We ran hybrid DFT (HSE06) on a substitutional Se impurity at the S site (site 3 of 3) in MgLa3AlS7 (P63) (substituted fraction x = 1/14) and found that its calculated width of the largest electronic gap close to EF is 3.398 eV and its calculated energy of the lowest unoccupied state relative to the highest occupied state is 3.398 eV.
When Cd2Mn3O8 (C2/m) is calculated with DFT (PBEsol) (remark: not the ground state), the calculated width of the largest electronic gap close to EF is 0.671 eV and the calculated energy of the lowest unoccupied state relative to the highest occupied state is 0.671 eV.
We ran r2SCAN+rVV10 on Ba2ScTaO6 (P4/mmm) and found that its calculated width of the largest electronic gap close to EF is 3.406 eV and its calculated energy of the lowest unoccupied state relative to the highest occupied state is 3.406 eV. Measurements on Ba2ScTaO6 (Fm-3m) find a band gap of 4.66 eV (powder, diffuse reflectance).
We ran DFT (r2SCAN) on Mg3BN3 (P4/mmm) and found that its calculated width of the largest electronic gap close to EF is 0.662 eV and its calculated energy of the lowest unoccupied state relative to the highest occupied state is 0.662 eV.
We ran HSEsol on a neutral O vacancy (4-fold site) in RbFeS2O8 (P-3) (36-atom cell) (remark: not the ground state) and found that its calculated width of the largest electronic gap close to EF is 2.771 eV, its calculated energy of the lowest unoccupied state relative to the highest occupied state is 2.771 eV, its total spin moment ms of the cell is 15 μ_B and its max. atomic spin moment ms is 4.211 μ_B.
We ran HISS on NaH3N2C2O3 (P21/m) and found that its calculated width of the largest electronic gap close to EF is 3.725 eV and its calculated energy of the lowest unoccupied state relative to the highest occupied state is 3.725 eV.
When a substitutional Pb impurity at the In site (site 1 of 2) in ScIn4GaN6 (P3) (substituted fraction x = 1/12) is calculated with DFT (r2SCAN), the calculated width of the largest electronic gap close to EF is 0.891 eV and the calculated energy of the lowest unoccupied state relative to the highest occupied state is 0.000 eV.
When a substitutional Pb impurity at the Y site in ordered YSc1.5In1.5N4 (C2/m) (substituted fraction x = 1/4) is calculated with hybrid DFT (HSE06), the calculated width of the largest electronic gap close to EF is 1.808 eV and the calculated energy of the lowest unoccupied state relative to the highest occupied state is 0.000 eV.
When a substitutional Nb impurity at the Sn site in MgSnN2 (I-42d) (substituted fraction x = 1/8) is calculated with hybrid DFT (HSE06), the calculated width of the largest electronic gap close to EF is 2.229 eV and the calculated energy of the lowest unoccupied state relative to the highest occupied state is 0.000 eV. As measured, undoped MgSnN2 (alloy, Fm-3m) has a band gap of 2.3 eV.
When a substitutional C impurity at the P site in ordered HgGe0.5Si0.5P2 (I-4) (substituted fraction x = 1/20) is calculated with DFT (PBEsol), the calculated width of the largest electronic gap close to EF is 0.681 eV and the calculated energy of the lowest unoccupied state relative to the highest occupied state is 0.000 eV.
When a neutral Cu interstitial in Pb2CdSnSe4 (R-3m) (32-atom cell) is calculated with hybrid DFT (HSE06), the calculated width of the largest electronic gap close to EF is 0.437 eV and the calculated energy of the lowest unoccupied state relative to the highest occupied state is 0.000 eV.
When a substitutional Cl impurity at the S site (site 5 of 8) in ordered Hg0.25Zn0.75S (Pm) (substituted fraction x = 1/16) is calculated with hybrid DFT (HSE06), the calculated width of the largest electronic gap close to EF is 1.790 eV and the calculated energy of the lowest unoccupied state relative to the highest occupied state is 0.000 eV.
We ran hybrid DFT (HSE06) on ordered In0.25Ga0.75Sb (P3m1) and found that its calculated width of the largest electronic gap close to EF is 0.333 eV and its calculated energy of the lowest unoccupied state relative to the highest occupied state is 0.333 eV. Experimentally, In0.25Ga0.75Sb (alloy, F-43m) has a band gap of 0.5 eV (polycrystal, 300 K, electrical and optical).
We ran hybrid DFT (HSE06) on the neutral O vacancy (site 1 of 3) in a sheet of As2O3 (supercell of 20 atoms) and found that its calculated width of the largest electronic gap close to EF is 3.861 eV and its calculated energy of the lowest unoccupied state relative to the highest occupied state is 3.861 eV.
When a substitutional C impurity at the N site in Sc3NO3 (P21/m) (substituted fraction x = 1/4) is calculated with DFT (r2SCAN), the calculated width of the largest electronic gap close to EF is 0.451 eV and the calculated energy of the lowest unoccupied state relative to the highest occupied state is 0.451 eV.
When B8N3P4As (Pmm2) is calculated with DD-r2SCANH, the calculated width of the largest electronic gap close to EF is 1.492 eV and the calculated energy of the lowest unoccupied state relative to the highest occupied state is 1.492 eV.